RPBE gives CaSO4 in F-43m (-2% strain applied along the [111] axis) (remark: without LO-TO splitting) a maximum zone-center phonon frequency (no LO-TO splitting) of 1060 cm^-1. When unstrained CaSO4 (Cmcm) is measured, the highest zone-centre phonon is 1160 cm⁻¹ (Raman).
RPBE predicts that a sheet of GaInS2 (biaxially strained in plane by -1%) has a strain energy per atom of 1.482 meV atom⁻¹ and an avg. in-plane σ_2D (tension > 0) of -0.790 N/m.
r2SCAN predicts that SnPb3S4 in Cmmm (at 6 GPa) has an atomic volume of 24 A^3/atom.
r2SCAN gives GeSi7C8 in P3m1 (-0.75% uniaxial strain along [0001]) a m_e* of 0.34 mₑ.
PET-MAD-S 1.6 (machine-learned potential) predicts that Zr2Al4C5 in R-3m has an atomic volume of 12 A^3/atom. In experiments on Zr2Al4C5 (R3m), the volume is 11.86 Å³/atom (diffraction).
rev-vdW-DF2 predicts that Ga2InAs3 in Imm2 has a ΔH_f of -0.3 eV per atom.
PBEsol predicts that Cu2InAlO4 in C2/m (-0.5% biaxial strain in the (010) plane) has a m_e* of 0.52 mₑ.
PET-OMAD-S (machine-learned potential) predicts that Ti2NaCP in P4mm has a bulk modulus of 47 GPa.
LAK gives Sn3S4Se2 in P3m1 (+3.6% biaxial strain in the (0001) plane) (remark: doubtful: it includes the strain energy of another functional's geometry) a strain energy per atom of 11.44 meV atom⁻¹.
LDA gives a sheet of BiInSTe2 (remark: doubtful) a conduction band minimum below the vacuum level of 5.7 eV.
PBE predicts that Mo2AlAgO8 in P2 (remark: doubtful) has a one-third of the trace of the high-frequency dielectric tensor of 7.819.
PBE gives MgSnN2 in P-4m2 a bulk modulus of 124 GPa.
PBE predicts that GaInCu2O4 in P-3m1 ((10-10) biaxial strain, ε = +0.8%) has a strain energy per atom of 1.350 meV atom⁻¹ and an average in-plane stress (tensile positive) of 2.144 GPa.
PET-OMat-S (machine-learned potential) gives Pb2HfTiO6 in P4mm (+1% biaxial strain in the (001) plane) a strain energy per atom of 1.738 meV atom⁻¹ and an average in-plane stress (tensile positive) of 2.046 GPa.
PBE+rVV10L+U gives SbRuO3 in P4mm a calculated band-gap energy of 0.0 eV.
GFN1-xTB (tight binding) gives AlB3P4 in Pmm2 (external pressure of 1.5 GPa) an atomic volume of 17 A^3/atom.
r2SCAN gives Al2In3N4Sb in Cm (remark: without LO-TO splitting) a maximum zone-center phonon frequency (no LO-TO splitting) of 665 cm^-1.
PBEsol predicts that a sheet of Bi2PbSe4 (+2% in-plane uniaxial strain perpendicular to the shortest lattice vector) has a strain energy per atom of 2.023 meV atom⁻¹ and a 2D uniaxial stress σ (positive in tension) of 1.607 N/m.
MACE-MPA-0 (machine-learned potential) predicts that GaInO3 in Cm has an atomic volume of 13 A^3/atom. Measurements on GaInO3 (P63/mmc) find a volume of 11.42 Å³/atom (diffraction).
PBEsol predicts that normal spinel Mg2SnO4 in Fd-3m (at 2.5 GPa) has an atomic volume of 11 A^3/atom.
MACE-MPA-0 (machine-learned potential) gives NbTaGe2 in R-3m an atomic volume of 18 A^3/atom.
Stillinger-Weber (force field) gives Hg2SSe in P3m1 (remark: without LO-TO splitting) a maximum zone-center phonon frequency (no LO-TO splitting) of 339 cm^-1.
r2SCAN gives BaMnF4 in Cmc21 (spins ferromagnetic) an atomic volume of 16 A^3/atom. Experimentally, BaMnF4 (Cmc21) has a volume of 15.93 Å³/atom (255 K, diffraction).
EAM (force field) gives NiAg in R-3m a lowest optical-branch frequency at the BZ center (negative for an imaginary mode) of 94.09 cm^-1.